Simulation summary

TiSi3C4 (Amm2) by GFN1-xTB (tight binding) => average volume per atom 11 Å³/atom
B1 cadmium sulfide, under 7.5 GPa by HSE06 => average volume per atom 19 Å³/atom [measured: CdS (F-43m) at ambient pressure: volume 24.81 Å³/atom (diffraction)]
Co₂Pt₅Ni₅ (C2/m, monoclinic) by SevenNet-0 (machine-learned potential) => formation enthalpy -0.1 eV per atom
ZnSnS₃ (R-3, rhombohedral) by r2SCAN => m_e* 0.19 m_e
ZrNbO4 (R-3m), +2% uniaxial strain along [0001] by PET-MAD-S 1.6 (machine-learned potential) => energy relative to the unstrained structure 3.061 meV/atom, longitudinal stress in uniaxial tension (+) or compression (−) 4.521 GPa
TiMo₂S₆ (P-31m, trigonal) by LDA => DOS near E_F (about ±0.2 eV) 0.512 states/eV per atom
zinc indium selenide (ZnIn₂Se₄) (R3m, rhombohedral) by r2SCAN+rVV10 (remark: doubtful: it includes the strain energy of another functional's geometry) => formation enthalpy -0.7 eV per atom
Pt₃AgCu₄ (Pmm2, orthorhombic), ε_[010] = -3%, uniaxial by PBEsol => average volume per atom 13 Å³/atom
RhCo₂Pt₂Al₅ (P4/mmm, tetragonal) by PBEsol => Debye characteristic temperature from elastic data 375.4 K
RbK₂Cu₃As₂ (R-3m, rhombohedral) by HSE06 => c33 45.88 GPa, c44 16.45 GPa, ν_H 0.282, longitudinal wave speed c_L in a polycrystal 3.189 km s⁻¹, aggregate shear-wave velocity V_S 1.757 km s⁻¹, Debye characteristic temperature from elastic data 196.9 K
Hf5RhCo4 (P4/mmm) by r2SCAN => DOS near E_F (about ±0.2 eV) 0.981 states/eV per atom
Ba₂MgMoO₆ (P4/mmm, tetragonal), P4/mmm configuration, 67% heteroatomic pairs by r2SCAN => energy difference ΔE with respect to the Fm-3m ordered configuration 84.54 meV/atom
In₂GaAl₂BAs₆ (P1, triclinic), Cm configuration, 30% heteroatomic pairs by r2SCAN => lattice parameter along the a axis 3.997 angstrom, lattice parameter b 7.003 angstrom, cell length c 10.53 angstrom, crystallographic density D_x 4.929 g/cm^3, mean NN distance 2.369 angstrom
MgNiSn₂O₆ (R3, rhombohedral), alternating spin-up and spin-down (10-10) planes by HSE06 => largest local magnetic moment (spin contribution) 1.736 μ_B
face-centered cubic rhodium, -1% biaxial strain parallel to (110) by HSE06 => DOS near E_F (about ±0.2 eV) 0.865 states/eV per atom, average band velocity magnitude at E_F 8.211 10⁵ m/s, energy relative to the unstrained structure 5.094 meV/atom, average in-plane stress (tensile positive) -6.179 GPa
MoPt₂Co (Cmcm, orthorhombic) by MACE-MPA-0 (machine-learned potential) => average volume per atom 14 Å³/atom
LaMnNP (P4/nmm, tetragonal), +1.5% biaxial strain parallel to (001) by MACE-MPA-0 (machine-learned potential) => average volume per atom 15 Å³/atom
In₄Al₂Sb₃As₃ (P3m1, trigonal) by PET-MAD-S 1.6 (machine-learned potential) => lowest ω_opt(Γ) (< 0 if imaginary) 25.77 cm-1
molybdenum diphosphide (MoP₂) (Cmc2₁, orthorhombic) by optB88-vdW (remark: doubtful: it includes the strain energy of another functional's geometry) => formation enthalpy -0.5 eV per atom
MgSiAsP (Cc, monoclinic), P1 configuration, 67% heteroatomic pairs by HSE06 => average volume per atom 22 Å³/atom
Bi2Sb4SeTe8 (P3m1) by r2SCAN+D3(BJ) => average volume per atom 33 Å³/atom
Hf₂VS₆ (R-3, rhombohedral), under 1 GPa by vdW-DF2 => spin polarisation in the vicinity of the Fermi level 95.07 %, largest local magnetic moment (spin contribution) 1.208 μ_B
Bi₇SbSe₁₂ (Pm, monoclinic), using the Bi₇SbS₁₂ cell parameters by HSE06+D3(BJ) => theoretical E_gap 1.2 eV
MgCdZn₂O₄ (R3m, rhombohedral) by HSE06 => theoretical minimum direct band gap 1.950 eV
ordered Hg₀.₇₅Cd₀.₂₅S (P-43m, cubic) by r2SCAN (remark: doubtful: two programs disagree under PBEsol) => formation enthalpy -0.3 eV per atom
Ti₂Co₃Ir (R-3m, rhombohedral) by PBEsol => formation enthalpy -0.4 eV per atom
LiYbTe2 (R-3m) by PBEsol (remark: without LO-TO splitting) => highest-frequency Γ mode without LO–TO splitting 217 cm-1
Mo2FeGaN (P4/mmm), on the lattice of Cr2FeGaN by LDA (remark: doubtful: a control may not isolate what it is meant to, or may not be quite as described) => magnetization M 0.2 μB/atom
TaMoRuIr₅ (Pmm2, orthorhombic) by r2SCAN-L => DOS near E_F (about ±0.2 eV) 0.486 states/eV per atom
MgHg₂Zn₃Se₆ (Pmm2, orthorhombic), under 2 GPa by r2SCAN => theoretical minimum direct band gap 0.941 eV
ordered Mg₀.₄Hg₀.₆Te (I-4m2, tetragonal) by LDA => average volume per atom 33 Å³/atom
C₂H₃AuClN (P2₁/m, monoclinic), under 1.5 GPa by M08-SO => theoretical E_gap 6.4 eV